First-principles data

Compound, Symmetry, System, Method, Calculated bandgap [eV], expt.
BaCa₂I₆, P3̄1m, -, HSE06, 4.85, -
LaGaTe₂, P2₁/m, -, HSE06, 1.55, -
CaSnTeO₆, P312, -, G0W0 with spin-orbit coupling, 5.45, -
Nb₃AlC₂, P6₃/mmc, -, HSE06, 0.00, -
NbOBr2Cl, C2, -, evGW0, 4.36, -
ZrGeTe₄, Cmc2₁, -, HSE06+D3, 0.56, "optical gap = 0.5 eV (roughly, an indirect gap, at room temperature, from a Tauc plot, on bulk flakes)"
MgBeTe₂, I4̄2d, -, HSE06, 2.90, -
Ca₁₆AlSn₁₄TaO₄₈, P1̄, spin-restricted, r²SCANh, 4.26, -
cubic SrTiO3, Pm-3m, -, HSE06, 3.36, band gap = 3.2 eV (bulk)
AlSbSe3, Cmc21, -, r²SCAN+rVV10, 1.63, -
RbLi2AsSe4, I-42m, -, r²SCAN+rVV10, 1.27, -
Ga2AlAsTe3, P1, -, HSE06, 1.64, -
Ba₃TeO₆, R3̄, -, HSE06, 5.20, -
MgPd₁₆Si₁₅, Cm, -, r2SCAN, 0.00, -
double perovskite LiLa₂MoO₆, -, -, r²SCANh, 1.16, -
trirutile MgSb₂O₆, -, -, r2SCAN, 2.11, "band gap = 4.05 eV (powder, UV-vis diffuse reflectance)"